DFT (PBEsol) predicts that Ba4Nb2O9 [P63/m] (+1.6% biaxial strain in the (0001) plane) has a unit-cell parameter a of 6.149 angstrom, a c-axis lattice parameter of 16.23 angstrom, a theoretical density of 5.495 g/cm3, an average nearest-neighbor distance of 2.152 angstrom, a shortest O–X distance (X in the first shell) of 1.891 angstrom and a longest center-to-vertex distance in the O coordination polyhedron of 2.161 angstrom.

DFT (PBEsol) gives AgIn [P4/mmm, No. 123] a V/N of 19.8 Å3/atom.

GFN1-xTB (tight binding) predicts that SiC [P3m1, No. 156] (external pressure of 4.5 GPa) has an electron effective mass of 0.60 mₑ. Experimentally, SiC (phase not stated) at ambient pressure has an electron mass of 0.6 m_e.

PBE+D3 gives CdZnGa<sub>4</sub>O<sub>8</sub> [C2/m, No. 12] (-0.5% equibiaxial strain in (001)) a theoretical lowest direct band-gap energy E<sub>dir</sub> of 0.755 eV.

r2SCAN+rVV10 gives B<sub>2</sub>O<sub>3</sub> [R-3c, No. 167] (+1% equibiaxial strain in (0001)) an out-of-plane strain normal to (0001) of 0.219 %.

r2SCAN meta-GGA gives rock-salt InAs [Fm-3m] a C<sub>44</sub> of 22.59 GPa, a Poisson's ratio (Voigt–Reuss–Hill average) of 0.304, a polycrystalline longitudinal elastic wave velocity v<sub>l</sub> of 4.103 km/s, a S-wave velocity of the polycrystalline material of 2.177 km/s and a Debye temperature from elastic constants of 254.8 K. When InAs (F-43m) is measured, the Poisson's ratio is 0.282 (isotropic average of measured elastic constants), the longitudinal speed of sound is 4.35 km/s and the transverse speed of sound is 2.35 km/s. When InAs (sphalerite, F-43m) is measured, the Debye temperature is 249 K.

rSCAN gives Cd<sub>2</sub>SSe [P3m1, No. 156] (+1% equibiaxial strain in (0001)) a theoretical bandgap of 1.08 eV.

PET-OMat-S (machine-learned potential) gives wurtzite AlN [P63mc] (+0.8% uniaxial strain along [0001]) (remark: without LO-TO splitting) a highest-frequency Γ mode without LO–TO splitting of 701 1/cm. Experiment gives AlN (F-43m) a highest zone-centre phonon of 646 cm⁻¹ (film, infrared spectroscopic ellipsometry).

PET-OMat-S (machine-learned potential) predicts that LiAuCuIn [F-43m] has a formation energy per atom of -0.29 eV per atom.

DFT (PBEsol) predicts that IrMn [P4/mmm] (+2.4% biaxial strain in the (001) plane) has a net magnetic moment μ of 0.00 μ_B/atom.

DFT (PBEsol) predicts that TiSeO<sub>4</sub> [P2/m, No. 10] (external pressure of 7.5 GPa) has a unit-cell parameter a of 4.597 angstrom, a cell parameter along the b axis of 3.000 angstrom, a c-axis lattice parameter of 4.588 angstrom, a theoretical density of 5.008 g/cm3, an average nearest-neighbor distance of 1.951 angstrom and an average Ti-site bond length (6 nearest neighbors) of 1.948 angstrom.

PET-MAD-S 1.6+D3(BJ) (machine-learned potential) gives tetradymite-type Sb2SeTe2 [R-3m] (-1.5% uniaxial strain along [11-20]) a V/N of 30.9 Å3/atom. When unstrained Sb2SeTe2 (R-3m) is measured, the volume is 30.32 Å³/atom (302 K, diffraction).